Calculated properties

compound & space group & system & method & remark & result & experimental value \\
\hline
brookite (TiO2) & - & [001]–[100] shear strain: +3.6% & HSE & - & theoretical band gap 3.8 eV & unstrained TiO2 (brookite, Pbca): band gap 3.3 eV \\
Zr3Ni4Si3Ge & Imm2 & -3% biaxial strain in the (001) plane & r²SCAN & - & lattice constant a 3.748 Å; b 12.38 Å; lattice parameter c 6.540 Å; density 7.282 g/cm3; mean nearest-neighbor separation 2.410 Å; shortest Ge nearest-neighbour distance 2.349 Å & - \\
La2Cs2OSe3 & P3m1 & - & LDA (VWN) & - & theoretical min. direct gap 1.775 eV & - \\
Ta-W-Mo-Co compound TaWMo2Co12 & P-6m2 & - & SCAN+rVV10 & - & DOS near E_F (about ±0.4 eV) 0.597 states/eV per atom; spin polarization ratio near the Fermi energy -0.93 %; max. atomic spin moment m_s 0.643 Bohr magnetons & - \\
Co-Pt-Cu compound Co4Pt5Cu & P4/mmm & - & r²SCAN & - & elastic stiffness constant C13 170.5 GPa; elastic stiffness constant C33 311.2 GPa; elastic stiffness constant C44 116.0 GPa; max. atomic spin moment m_s 2.200 Bohr magnetons; orbital part of the moment on the most strongly magnetic element 0.100 Bohr magnetons; Voigt-Reuss-Hill Poisson ratio ν_VRH 0.319 & - \\
AlNbF8 (aluminum niobium fluoride) & Amm2 & - & GGA-PBEsol & - & mean atomic volume 14 A^3/atom & - \\
Ti4SnSiC2 & P-6m2 & +1% uniaxial strain along [11-20] & r²SCAN+D3(BJ)-ATM & - & theoretical band gap 0.0 eV & - \\
HfNbPtS6 & P3m1 & +1% uniaxial strain along [11-20] & SCAN+rVV10 & - & R at 589 nm 35.32 %; refractive index at a wavelength of 589 nm 3.696; extinction coefficient at 589 nm 0.897; refractive index at a wavelength of 193 nm 2.301; extinction coefficient at 193 nm 1.742 & - \\
Ca-Ni-Zn compound Ca2NiZn2 & Immm & - & PET-OMat-S (machine-learned potential) & - & minimum optical phonon frequency ω_min at the Γ point (imaginary modes negative) 54.90 cm⁻¹ & - \\
thortveitite-type In2Si2O7 & - & +2% [001] uniaxial strain, lateral dimensions fixed & GGA-PBEsol & - & theoretical min. direct gap 2.716 eV & - \\
Sr-Mg-Ag-Bi compound Sr3Mg2Ag2Bi4 & P-3m1 & - & GGA-PBEsol & - & modulus of rigidity (Hill average) 23.64 GPa; E_Hill 59.13 GPa; elastic stiffness constant C11 84.88 GPa; elastic stiffness constant C12 36.61 GPa; elastic stiffness constant C13 20.18 GPa; elastic stiffness constant C33 50.57 GPa & - \\
VCrGaC & P3m1 & P3m1 order with 17% unlike pairs & OFR2 & doubtful: it includes the strain energy of another functional's geometry & energy relative to the P63mc ordering -0.007 meV atom⁻¹ & - \\
Fe-Sn compound Fe2Sn & P-3m1 & - & PET-OMat-S (machine-learned potential) & - & ΔH_f 0.2 eV/atom & - \\
Mg5CrNi2O8 & P4/mmm & - & r²SCAN+rVV10 & - & theoretical band gap 0.0 eV & - \\
AuAg & I41/amd & started as Fddd & r²SCAN & - & transverse sound velocity v_t of the polycrystalline aggregate 1.411 km/s; Debye temperature Θ_D from the average sound velocity 183.4 K & - \\
Ba3In2O6 & I4/mmm & -2.4% biaxial strain in the (001) plane & HSE06+BSE & - & binding energy E_b of the lowest-energy direct exciton 0.494 eV; E_X (lowest bright state) 2.519 eV & - \\
K2MnSe2 (potassium manganese selenide) & Ibam & - & HSE & not the ground state & theoretical band gap 2.5 eV & - \\
Ru-Ir-Ni-Al compound RuIrNi2Al4 & Pmm2 & - & TPSS & doubtful: it includes the strain energy of another functional's geometry & ΔH_f -0.7 eV/atom & - \\
FeCdSn5 & Ama2 & - & GGA-PBEsol & - & mean atomic volume 23 A^3/atom & - \\
KMgAsO4 & I-4 & - & r²SCAN & - & mean atomic volume 18 A^3/atom & - \\
RbFeO6I & P312 & at 5 GPa & GGA-PBEsol & - & mean atomic volume 14 A^3/atom & - \\
C4H5N3O2 & P1 & under 4.5 GPa & r²SCAN+D3(BJ) & - & theoretical band gap 2.1 eV & - \\
CuNpPO & P4/nmm & [001] axis strained uniaxially by +1.6% & GGA-PBEsol & - & total magnetic moment per atom 0.8 Bohr magnetons per atom & - \\
CrZrN2 & C2/m & spins parallel & HSE & - & total magnetic moment per atom 0.5 Bohr magnetons per atom & - \\
AuIn4P2 (gold indium phosphide) & C2/m & - & r²SCAN & - & ΔH_f -0.1 eV/atom & - \\
BiSbS3 & C2/m & - & HSE & doubtful: it includes the strain energy of another functional's geometry & ΔH_f 0.3 eV/atom & - \\
KCuH3 (potassium copper hydride) & I4/mmm & lattice fixed to that of KAuH3 & vdW-DF2 & - & B_0 9 GPa & - \\
famatinite Cu3SbS4 & I-42m & -0.5% uniaxial strain along [001] & r²SCAN & - & mean atomic volume 19 A^3/atom & unstrained Cu3SbS4 (I-42m): volume 19.55 Å³/atom (diffraction) \\
Ni7SiAs2 & I4/mmm & - & r²SCAN & - & DOS near E_F (about ±0.2 eV) 0.410 states/eV per atom & - \\
Ir-Cu compound IrCu & Pm-3m & - & PET-OMat-S (machine-learned potential) & - & ΔH_f 0.3 eV/atom & - \\
UCsO3Br & P21/m & [010] axis strained uniaxially by +1% & GGA-PBEsol & - & mean atomic volume 24 A^3/atom & - \\
HfZrPdS6 (hafnium zirconium palladium sulfide) & P1 & biaxially strained by -1% in the (010) plane & HSE06+D3 & - & lattice constant a 3.391 Å; b 6.086 Å; lattice parameter c 9.788 Å; density 5.011 g/cm3; mean nearest-neighbor separation 2.314 Å; shortest Pd nearest-neighbour distance 2.322 Å & - \\